Calculated properties

According to DFT-PBEsol, CsZnP [P63/mmc] has a bulk elastic modulus of 39 GPa. According to PET-OMat-S+D3(BJ) (machine-learned potential), BaSr2CaSe4 [Cmmm] has a bulk elastic modulus of 45 GPa. According to DFT (LDA), CsGeSbI6 [P312] (remark: doubtful: it relaxed to a cell whose proportions differ from the given one's by over 8%) has a bulk elastic modulus of 13 GPa. At the SOGGA level, Ca2SbBr [P4/mmm] shows a bulk elastic modulus of 36 GPa. At the hybrid DFT (HSE06) level, YGaAl2N4 [Pmm2] shows a bulk elastic modulus of 172 GPa. At the PET-OMAD-S (machine-learned potential) level, Y3Rh2In [P4/mmm] shows a bulk elastic modulus of 83 GPa. At the hybrid DFT (HSE06) level, PdAuCoSn2 [P3m1] shows a bulk elastic modulus of 131 GPa. According to PET-OMAD-S (machine-learned potential), InAl3As2Sb2 [R3m] has a bulk elastic modulus of 55 GPa. According to DFT-PBEsol, BaSrCdF6 [Imm2] has a bulk elastic modulus of 77 GPa. According to DFT-PBEsol, zinc diphosphide (ZnP2) [P63/mmc] has a bulk elastic modulus of 90 GPa. Experimentally, ZnP2 (P43212) has a bulk modulus of 62.91 GPa (listed as experimental). At the DFT-PBEsol level, CdMg5S4Te2 [P3m1] shows a bulk elastic modulus of 48 GPa. According to SevenNet-0 (machine-learned potential), Mn3Pb [Cmcm] has a bulk elastic modulus of 66 GPa. According to GFN1-xTB (tight binding), Ga3Al2As4Sb [R3m] has a bulk elastic modulus of 59 GPa. At the N12 level, Mg2HfTiN4 [P2/m] shows a bulk elastic modulus of 207 GPa. At the SevenNet-l3i5+D3(BJ) (machine-learned potential) level, Ca4MgTe5 [Immm] shows a bulk elastic modulus of 42 GPa. At the DFT-PBEsol level, LaAgAlIn [F-43m] shows a bulk elastic modulus of 67 GPa. According to DFT-PBEsol, Al3BN2P2 [Pm] has a bulk elastic modulus of 140 GPa. At the vdW-DF level, RbCuSe [P-6m2] shows a bulk elastic modulus of 34 GPa. According to PET-OMAD-S+D3(BJ) (machine-learned potential), lithium zinc iodide (Li2ZnI4) [Cmmm] has a bulk elastic modulus of 25 GPa. At the DFT-PBEsol level, Sr2BrCl3 [P-4m2] shows a bulk elastic modulus of 36 GPa. At the PET-OMAD-S (machine-learned potential) level, magnesium indium selenide (MgIn2Se4) [P-42m] shows a bulk elastic modulus of 32 GPa. According to HISS, LuAgO [P4/nmm] has a bulk elastic modulus of 75 GPa. According to DFT-PBEsol, VCoGe [F-43m] has a bulk elastic modulus of 197 GPa. At the MACE-MPA-0 (machine-learned potential) level, ordered RhGa0.25Al0.75 [P4/mmm] shows a bulk elastic modulus of 201 GPa. At the hybrid DFT (HSE06) level, MgHf3N4 [Pm-3m] shows a bulk elastic modulus of 262 GPa. According to hybrid DFT (HSE06), Pd2Zn3 [P-3m1] has a bulk elastic modulus of 105 GPa. At the MACE-MPA-0 (machine-learned potential) level, lithium indium sulfide (LiInS2) [R-3m] shows a bulk elastic modulus of 54 GPa. At the hybrid DFT (HSE06) level, Cd2B [P-3m1] shows a bulk elastic modulus of 85 GPa. According to PET-OMat-S (machine-learned potential), LaMgNi2Ga2 [P-3m1] has a bulk elastic modulus of 80 GPa. According to PET-OMat-S (machine-learned potential), TiPtCoAl [F-43m] (remark: not the ground state) has a bulk elastic modulus of 172 GPa. At the PET-OMAD-S (machine-learned potential) level, HgPbSn2Te4 [P2/m] shows a bulk elastic modulus of 44 GPa. At the PET-OMAD-S (machine-learned potential) level, TiHfWC3 [Imm2] shows a bulk elastic modulus of 269 GPa.